Computed values

[r2SCAN+rVV10] γ-germanium(II) telluride: formation energy = 0.0 eV per atom [experimental value: GeTe (R3m): formation enthalpy = -7.8 kcal/mol, or -0.169 eV/atom (298 K)]
[RPBE] tetragonal Cu2CdSiSe4 (I-4), ε_biax = +2.4% in the (001) plane, all other strains zero: calculated minimum direct energy gap = 0.615 eV
[DFT (PBE)] tetragonal Ba2PbSnO6 (P4/mmm): a-axis lattice constant = 4.274 Å, lattice parameter c = 8.562 Å, crystallographic density Dx = 7.396 g/cm^3, average nearest-neighbor distance ⟨dNN⟩ = 2.285 Å, minimum first-shell coordination distance d_min of Sn = 2.061 Å, d_max from Sn to its first coordination shell = 2.137 Å
[DFT (PBE)] Ga8P5As3 (Pm), +1.5% biaxial strain in the (100) plane: E_strain = 4.535 meV/atom, average in-plane normal stress (+ tensile, − compressive) = 2.254 GPa
[DFT (PBEsol)] orthorhombic titanium orthosilicate (Cmmm): crystallographic density Dx = 4.220 g/cm^3, average nearest-neighbor distance ⟨dNN⟩ = 1.831 Å, a-axis lattice constant = 6.252 Å, b = 6.307 Å, lattice parameter c = 2.793 Å, mean Ti-site bond distance (CN = 6) = 1.942 Å
[DFT (PBEsol)] Y5Pb3 (P63/mcm): N(E) within ~0.4 eV of EF = 0.676 states/eV per atom
[DFT (PBE)] trigonal Ga3As2Sb (P3m1), [11-20], [1-100] shear strain component = +2.25%: E_strain = 1.259 meV/atom, shear stress τ = 0.762 GPa
[PW91] 1T-palladium diselenide (P-3m1), under an applied pressure of 3 GPa (remark: doubtful): Fermi velocity averaged over the Fermi surface = 5.352 10⁵ m/s
[DFT (PBEsol)] 4H diamond (carbon): static dielectric constant κ = 6 [experimental value: C (phase not stated): static permittivity = 5.8]
[DFT (PBE)] orthorhombic MnFe2Ni3 (Pmma), uniaxially strained by +1.5% along [001]: N(E) within ~0.4 eV of EF = 1.030 states/eV per atom, spin polarization P close to the Fermi level = -9.48 %, maximum local spin moment = 2.652 μ_B, E_strain = 1.345 meV/atom, uniaxial normal stress (compression negative) = 2.700 GPa
[PBE+D3(BJ)] monoclinic HfZr2SnS8 (Cm): average volume per atom = 22 Å3/atom
[AM05] hexagonal aluminium monoxycarbide (P-6m2): average volume per atom = 10 Å3/atom
[DFT-LDA] MgO2 (Pa-3), -0.5% biaxial strain in the (110) plane: average volume per atom = 9 Å3/atom
[SevenNet-0+D3(BJ) (machine-learned potential)] orthorhombic HfZr2SiO8 (Pmm2): formation energy = -3.0 eV per atom
[GW (G0W0 from PBEsol)] rhombohedral Ga2PCl (R3m): calculated minimum direct energy gap = 2.390 eV
[r2SCAN meta-GGA] tetragonal FeMn2As2O9 (I4cm): maximum local spin moment = 4.430 μ_B
[GFN1-xTB (tight binding)] monoclinic Ga7AlP3As5 (Cm), +0.8% (001) biaxial strain: E_strain = 0.952 meV/atom, average in-plane normal stress (+ tensile, − compressive) = 0.829 GPa
[PET-MAD-S 1.6 (machine-learned potential)] monoclinic ordered Zr0.5Ti0.5Si2 (C2/m), +1% (010) biaxial strain: E_strain = 2.104 meV/atom, average in-plane normal stress (+ tensile, − compressive) = 2.151 GPa
[DFT (PBE)] tetragonal CoNiSnSi (P4mm), -1.5% (001) biaxial strain: Fermi velocity averaged over the Fermi surface = 3.205 10⁵ m/s
[EAM (force field)] B11 TiCu, uniaxially strained by +1.6% along [100]: average volume per atom = 15 Å3/atom [experimental value: unstrained TiCu (P4/nmm): volume = 14.22 Å³/atom (diffraction)]
[BLYP] cubic perovskite strontium manganese trioxide (remark: not the ground state): average volume per atom = 12 Å3/atom [experimental value: SrMnO3 (P63/mmc): volume = 11.64 Å³/atom (diffraction)]
[DFT (PBE)] tetragonal LiMn2S4 (I4_1/amd), same cell size and shape as LiMn2Se4: net spin moment = 1.0 μ_B/atom
[DFT (PBEsol)] tetragonal ruthenia (P4_2/mnm), under an applied pressure of 6 GPa: a-axis lattice constant = 4.428 Å, lattice parameter c = 3.084 Å, crystallographic density Dx = 7.309 g/cm^3, average nearest-neighbor distance ⟨dNN⟩ = 1.917 Å, minimum first-shell coordination distance d_min of Ru = 1.917 Å, d_max from Ru to its first coordination shell = 1.962 Å [experimental value: RuO2 (P42/mnm) at ambient pressure: density = 7 g/cm³; RuO2 (tetragonal, P42/mnm) at ambient pressure: a = 4.51, c = 3.11 Å]
[rigid-ion Morse (force field)] orthorhombic Ti3GeO8 (Cmmm), -2.4% (010) biaxial strain: E_strain = 22.07 meV/atom, average in-plane normal stress (+ tensile, − compressive) = -15.12 GPa